Computed values

* AlO5SSbZn2 (P1, no. 1), at the lattice parameters of ScZn2SbSO5: PBE0 calculated smallest direct gap 2.431 eV
* AgAu2TeSe3I (Cm), +3% uniaxial strain along [001], other dimensions held: HSE06 calculated smallest direct gap 1.402 eV
* Pd2ReTi3 (P4/mmm, no. 123): PBEsol density of states within about 0.2 eV of the Fermi level 0.944 states/eV per atom, shear modulus (Hill average) 50.55 GPa, Young's modulus (Hill average) 139.1 GPa, elastic constant C11 269.3 GPa, elastic constant C12 143.9 GPa, elastic constant C13 173.6 GPa
* Sc6SiGeC2 (Fm-3m): SevenNet-0 (machine-learned potential) volume 17.2 Å³ per atom
* Al2AsBP2 (I-4m2, no. 119), -0.8% (001) biaxial strain: DSH calculated smallest direct gap 1.697 eV
* InSb (indium monoantimonide) (I41/amd, no. 141): HSE06 (remark: doubtful: it relaxed to a cell whose proportions differ from the given one's by over 8%) density of states within about 0.2 eV of the Fermi level 0.413 states/eV per atom, mean Fermi velocity 12.89 10⁵ m/s
* ordered Hg0.2Cd0.8Se0.2Te0.8 (R3m, no. 160), -0.75% (0001) biaxial strain: SevenNet-l3i5 (machine-learned potential) energy relative to the unstrained cell 0.814 meV/atom, mean in-plane stress, positive in tension -0.499 GPa
* Cu4PtSr (P-6m2, no. 187): r2SCAN density of states within about 0.2 eV of the Fermi level 0.267 states/eV per atom, Drude plasma energy (mean over directions) 4.448 eV, Drude plasma energy (in the basal plane) 4.356 eV, Drude plasma energy (along c) 4.626 eV, resistivity times mean free path, ρλ (mean over directions) 18.70 10⁻¹⁶ Ω m², resistivity times mean free path, ρλ (in the basal plane) 19.53 10⁻¹⁶ Ω m²
* I3Li2Tl (P-4m2, no. 115): LDA bulk modulus 21 GPa
* orthorhombic strontium zirconium trioxide (Pnma, no. 62): evGW0@r2SCAN calculated band gap 5.66 eV
* CuIn (P6/mmm, no. 191): HSE06 (remark: without LO-TO splitting) highest zone-center phonon frequency 206 cm⁻¹
* CsLiNaSb (R3m, no. 160): PBEsol (remark: without LO-TO splitting) highest zone-center phonon frequency 295 cm⁻¹
* chalcopyrite silver thioaluminate: rMS-RPBEl formation energy -0.70 eV per atom
* Cd5ZnSSe5 (R3), +0.5% biaxial strain in the (0001) plane: PBEsol lowest optical phonon at the zone centre (negative if imaginary) 36.36 cm⁻¹
* CdHg3S3Se (R3m): PET-OMAD-S (machine-learned potential) elastic constant C44 12.68 GPa, Poisson's ratio (Hill average) 0.379, longitudinal speed of sound in a polycrystal 3.262 km/s, transverse speed of sound in a polycrystal 1.439 km/s, elastic Debye temperature 163.2 K
* BaBeHSb (P3m1, no. 156): r2SCAN formation energy -0.75 eV per atom
* CaPbSe2 (Cmmm, no. 65): WC calculated band gap 0.62 eV
* LaNb2O8Y (I-4, no. 82): r2SCAN (remark: doubtful) mean electron effective mass 3.32 electron masses
* C38-type manganese aluminum germanide, uniaxial ε_[001] = +2%, ε_⊥ = 0: PBEsol+DMFT calculated band gap 0.00 eV [experiment: unstrained MnAlGe (P4/nmm): band gap = 0 eV (metallic, no gap)]
* Ni2AuGa (P4/mmm): r2SCAN+rVV10 formation energy -0.21 eV per atom
* La2O6PdZn (R-3, no. 148): r2SCAN+rVV10 formation energy -2.48 eV per atom
* Cs2CuF6K double perovskite, -2.4% (111) biaxial strain: r2SCAN+rVV10 volume 17.1 Å³ per atom
* Ba3O6Ti2 (I4/mmm, no. 139): HSE06 formation energy -2.91 eV per atom
* ordered InSb0.75P0.25 (Cm, no. 8), at the lattice parameters of In4As3P: PET-MAD-S 1.6 (machine-learned potential) (remark: without LO-TO splitting) highest zone-center phonon frequency 358 cm⁻¹
* Cl2Cs2I2Mg (I4/mmm, no. 139): PBEsol calculated smallest direct gap 3.405 eV
* AgAlCu2 (Ama2, no. 40): r2SCAN volume 13.7 Å³ per atom
* MoRh (Cmmm, no. 65): HSE06 volume 14.4 Å³ per atom
* CaRuSe6Sr2 (I4/m, no. 87): r2SCAN (remark: without LO-TO splitting) highest zone-center phonon frequency 265 cm⁻¹
* K2SiH6 (potassium hexahydridosilicate) (Fm-3m, no. 225): r2SCAN formation energy -0.25 eV per atom
* Ba2LaRuO6 (R-3), +1.5% biaxial strain in the (0001) plane: PBEsol (remark: not the ground state) lowest optical phonon at the zone centre (negative if imaginary) 75.70 cm⁻¹
* BePRb (P-6m2, no. 187): PBEsol hole mass (harmonic mean over directions) 0.451 m_e, shear modulus (Hill average) 34.02 GPa, Young's modulus (Hill average) 81.98 GPa, elastic constant C11 125.3 GPa, elastic constant C12 30.46 GPa
* ordered Ta0.25Nb0.75NiGa (P-43m, no. 215): PBEsol shear modulus (Hill average) 90.48 GPa, Young's modulus (Hill average) 231.7 GPa, highest zone-centre vibration of the computed cell 278.4 cm⁻¹, energy of mixing from TaNiGa and NbNiGa in the F-43m structure -0.230 meV/atom, Poisson's ratio (Hill average) 0.281, longitudinal speed of sound in a polycrystal 5.798 km/s